First-principles data

According to r²SCAN, In₄Al₃As₄P₃ (R3m) (at a pressure of 3 GPa) has a volume of 23.9 Å³/atom. According to DFT-LDA, ZnAs₂Te (R3m) (+1% equibiaxial strain in (0001)) has a volume of 24.9 Å³/atom. At the HSE level, MgAu₂In (Fm3̄m) shows a volume of 18.7 Å³/atom. According to PET-OMat-S (machine-learned potential), BeCu₂SnSe₄ (Ama2) has a volume of 22.2 Å³/atom. According to PET-OMAD-S (machine-learned potential), Zn₂Pb₂SbPAs₂ (P1) has a volume of 26.8 Å³/atom. At the PET-OMat-S (machine-learned potential) level, BaPbSn₂O₆ (Amm2) (+1% equibiaxial strain in (001)) shows a volume of 14.7 Å³/atom. According to r²SCAN, Zr₄RhGa (P4/mcc) has a volume of 20.2 Å³/atom. Experimentally, unstrained Bi2S3 (Pnma) has a volume of 24.91 Å³/atom (diffraction). At the r²SCAN+D3(BJ) level, bismuthinite (Bi2S3) (Pnma) (+1.5% biaxial strain in the (100) plane) shows a volume of 25.4 Å³/atom. According to PET-OMat-S (machine-learned potential), Cu₅CoAl₄ (P4/mmm) has a volume of 12.8 Å³/atom. Experiment gives IrGe (Pnma) a volume of 15.37 Å³/atom (diffraction). At the GGA-PBEsol level, IrGe (P6₃/mmc) shows a volume of 16.0 Å³/atom. According to r²SCAN, Fe₄Sb₄Se₃S (P1) (at a pressure of 5 GPa) has a volume of 16.9 Å³/atom. According to PET-OMat-S (machine-learned potential), gamma′-Ni₃Al (Pm3̄m) (ε_[111] = +1.6%, uniaxial) has a volume of 11.3 Å³/atom.